First-principles data

formula, space group, system, observed, functional, remark, highest zone-center phonon frequency [cm⁻¹]
LaAg2, P6/mmm, -, -, r2SCAN meta-GGA, without LO-TO splitting, 151
YLuAl2O6, I-42m, -, -, DFT (PBE), without LO-TO splitting, 780
ringwoodite (Mg2SiO4), -, +3.6% shear deformation between [001] and [110], "unstrained Mg2SiO4 (spinel, Fd-3m): highest zone-centre phonon = 837 cm⁻¹ (powder, micro-Raman)", MACE-MPA-0 (machine-learned potential), without LO-TO splitting, 777
HgCl2, R-3m, -, -, rev-vdW-DF2, without LO-TO splitting, 210
CdZnSSe, R3m, +0.5% biaxial strain in the (0001) plane, -, Stillinger-Weber (force field), without LO-TO splitting, 422
CaSrHg2, Fm-3m, -, -, PET-OMAD-S (machine-learned potential), without LO-TO splitting, 149
wurtzite CdS, -, "-2.4% equibiaxial strain in (0001), other strain components zero", "CdS (F-43m): highest zone-centre phonon = 246 cm⁻¹ (film, 4.1 nm, 100 K, in situ resonant Raman)", Stillinger-Weber (force field), without LO-TO splitting, 399
hcp Al, P63/mmc, +4.5% shear deformation between [1-100] and [11-20], -, DFT (PBE), without LO-TO splitting, 309
Mo7Rh, Amm2, -, -, MACE-MPA-0 (machine-learned potential), without LO-TO splitting, 176
MnFe2Co2, Fmmm, -, -, MACE-MPA-0 (machine-learned potential), doubtful: it relaxed to a cell whose proportions differ from the given one's by over 8%; without LO-TO splitting, 248
Zr3Ni3Sb4, I-43d, -, -, DFT (PBEsol), without LO-TO splitting, 280
β-HGaO2, -, -, -, DFT (PBEsol), without LO-TO splitting, 2232
Zn4S2SeTe, R3m, -, -, Stillinger-Weber (force field), without LO-TO splitting, 446
CaZrPd6Si4, P6/mmm, -, -, MACE-MPA-0 (machine-learned potential), without LO-TO splitting, 394
Cs2Ag2Br3Cl3, Fmm2, -, -, PET-OMAD-S (machine-learned potential), without LO-TO splitting, 290
RbKLa2Se4, C2/m, -, -, PET-OMat-S+D3(BJ) (machine-learned potential), without LO-TO splitting, 166
MgYGaSnN4, Pm, -, -, PET-OMat-S (machine-learned potential), without LO-TO splitting, 619
BaRu2Bi2, I4/mmm, -, -, DFT (PBE), without LO-TO splitting, 195
MgSiAs2, Pna21, -, -, DFT (PBEsol), without LO-TO splitting, 401
HfAl, P-6m2, -, -, MACE-MPA-0 (machine-learned potential), without LO-TO splitting, 202
SnSiGe2, P-4m2, -, -, PET-MAD-S 1.6 (machine-learned potential), without LO-TO splitting, 367
Mn4GaAlB4, C2/m, -, -, SevenNet-0 (machine-learned potential), without LO-TO splitting, 723
CsRbMnH6, F-43m, -, -, PET-OMat-S+D3(BJ) (machine-learned potential), without LO-TO splitting, 1688
NaScPBr, R3m, -, -, DFT (PBE), without LO-TO splitting, 308
CaMgV2P4, P4/mmm, -, -, DFT (PBE), without LO-TO splitting, 470
WMoS2Se2, P-6m2, ε_biax = -1.5% in the (0001) plane, -, GFN1-xTB (tight binding), doubtful: it relaxed to a cell whose proportions differ from the given one's by over 8%; without LO-TO splitting, 405
graphite (C), P63/mmc, -1.6% biaxial strain in the (0001) plane, "unstrained C (graphite, P63/mmc): highest zone-centre phonon = 1588 cm⁻¹ (E2u intralayer mode, IR active, infrared reflectance)", GFN1-xTB (tight binding), without LO-TO splitting, 1609
VTaGe2, R-3m, -, -, MACE-MPA-0 (machine-learned potential), without LO-TO splitting, 248
SnSi7, P-43m, -, -, PET-OMat-S (machine-learned potential), without LO-TO splitting, 474
lonsdaleite Ge, -, ε_biax = +2.4% in the (10-10) plane, "unstrained Ge (4-layer polytype, P63/mmc): highest zone-centre phonon = 299 cm⁻¹ (powder, Raman)", DFT (PBEsol), without LO-TO splitting, 279
MgSnN2, P3m1, -, -, PW91, without LO-TO splitting, 628
Sc2PBr, P4/mmm, at 4 GPa, -, PET-MAD-S 1.6 (machine-learned potential), without LO-TO splitting, 223